Formula & Space group & Case & Method & Result & experiment \\
\hline
Ti4CrMn6Fe & P-3m1 & - & r2SCAN & volume per atom 14.1 Å^3/atom & - \\
AgBiOSe & P4/nmm & - & HSE06 & theoretical E$_g$^dir 1.44 eV & - \\
AgBaYTe$_3$ & Cmcm, No. 63 & - & PBE & theoretical band gap E$_g$ 0.78 eV & - \\
Rb$_3$CrS$_4$ & Ccc2, No. 37 & - & r2SCAN & net magnetic moment μ 0.00 μB per atom & - \\
MnFeP$_2$O$_7$ & Pc, No. 7 & - & r2SCAN+U & enthalpy of formation -2.27 eV per atom & - \\
Na$_2$Sr$_2$W$_3$O$_{12}$ & P1, No. 1 & - & HSE06 & theoretical E$_g$^dir 5.80 eV; crystallographic density D$_x$ 5.20 g/cm^3; formation energy with respect to competing phases 49 meV per atom & - \\
Ta$_3$Pd$_2$Si$_3$ & Cmcm, No. 63 & - & PBE & crystallographic density D$_x$ 11.27 g/cm^3; formation energy with respect to competing phases 76 meV per atom; cohesive energy 6.25 eV per atom; density of states at the Fermi energy 0.44 per eV per atom & - \\
ScTiN$_2$ & R$\bar{3}$m, No. 166 & - & r2SCAN & crystallographic density D$_x$ 4.87 g/cm^3; formation energy with respect to competing phases -1 meV per atom; cohesive energy 6.64 eV per atom & - \\
V$_2$SiO$_4$ & Fd$\bar{3}$m, No. 227 & - & r2SCAN+U & crystallographic density D$_x$ 4.61 g/cm^3; formation energy with respect to competing phases -58 meV per atom & - \\
spinel mercury chromite & - & - & PBEsol+DMFT at 600 K, paramagnetic & maximum DMFT instantaneous local moment √⟨m_z²⟩ 3.07 Bohr magnetons; maximum single-axis long-lived local moment of the paramagnetic phase from DMFT 2.9 Bohr magnetons; DMFT band gap in the paramagnetic phase 1.8 eV & - \\
ScNiC$_2$ & P4/nmm, No. 129 & - & r2SCAN & volume per atom 10.2 Å^3/atom & - \\
WIr & P4/mmm & - & r2SCAN & crystallographic density D$_x$ 20.98 g/cm^3; formation energy with respect to competing phases 6 meV per atom; cohesive energy 7.84 eV per atom; density of states at the Fermi energy 0.40 per eV per atom & - \\
KAg$_2$PS$_4$ & I$\bar{4}$2m, No. 121 & - & DD-r2SCANH with spin-orbit coupling & theoretical band gap E$_g$ 2.75 eV & optical gap 2.92 eV (at an unstated temperature, from a Tauc plot) \\
RbTaF6 & Cmcm & - & PBE & net magnetic moment μ 0.00 μB per atom & - \\
Nb3Ga2 & P4/mbm & no spin & PBE & crystallographic density D$_x$ 8.19 g/cm^3; cohesive energy 5.61 eV per atom; density of states at the Fermi energy 0.40 per eV per atom & - \\
Pb$_2$HgWO$_6$ & C2, No. 5 & - & r2SCAN & enthalpy of formation -1.56 eV per atom & - \\
NiVF$_8$ & C2/m, No. 12 & - & r2SCAN+U & largest atom-resolved magnetic moment 1.01 Bohr magnetons; J$_s$ 0.00 T; energy change from FM to the most stable non-FM ordering -1 meV per magnetic atom & - \\
As2S3IBr2 & P1 & - & r2SCAN+D4 & volume per atom 32.1 Å^3/atom & - \\
S$_2$OCl$_6$ & P1, No. 1 & - & r2SCAN+D4 & volume per atom 28.8 Å^3/atom & - \\
FeRhPtGa & I$\bar{4}$m2, No. 119 & - & r2SCAN & volume per atom 13.9 Å^3/atom & - \\
LiEuCl3 & Cmcm & - & r2SCAN+rVV10 & crystallographic density D$_x$ 4.09 g/cm^3; formation energy with respect to competing phases 9 meV per atom; cohesive energy 4.13 eV per atom & - \\
NpPd$_3$Be$_2$ & P6/mmm, No. 191 & - & PBE & enthalpy of formation -0.42 eV per atom & - \\
La2MgMnNi8 & #115 & - & r2SCAN & crystallographic density D$_x$ 7.83 g/cm^3; cohesive energy 4.39 eV per atom; density of states at the Fermi energy 0.719 per eV per atom & - \\
SrFeH$_8$ & P2$_1$/m, No. 11 & nonmagnetic calculation & PBE & enthalpy of formation -0.21 eV per atom & - \\
NaNiGe & P2$_1$3, No. 198 & - & r2SCAN & volume per atom 20.2 Å^3/atom & - \\
SrPd2Ga2 & I4/mmm & - & r2SCAN & crystallographic density D$_x$ 7.25 g/cm^3; cohesive energy 3.87 eV per atom; density of states at the Fermi energy 0.51 per eV per atom & - \\
calomel (dimercury dichloride) & - & - & r2SCAN+D3 & volume per atom 27.2 Å^3/atom & volume 27.35 Å³/atom (diffraction) \\
Ac$_2$NiMnO$_6$ & R$\bar{3}$, No. 148 & - & r2SCAN & largest atom-resolved magnetic moment 2.65 Bohr magnetons; J$_s$ 0.48 T; energy change from FM to the most stable non-FM ordering 45 meV per magnetic atom & - \\
RhSn & Pm-3m & - & PBE & crystallographic density D$_x$ 10.54 g/cm^3; cohesive energy 4.75 eV per atom; density of states at the Fermi energy 0.85 per eV per atom & - \\
KMn$_2$O$_4$ & C2/m, No. 12 & - & PBE & net magnetic moment μ 0.04 μB per atom & - \\
SrCaSeS & P4mm, No. 99 & - & HSE06 & theoretical E$_g$^dir 3.05 eV & - \\
cubic distrontium silicide & Fm$\bar{3}$m, No. 225 & - & r2SCAN+rVV10 & net magnetic moment μ 0.00 μB per atom & - \\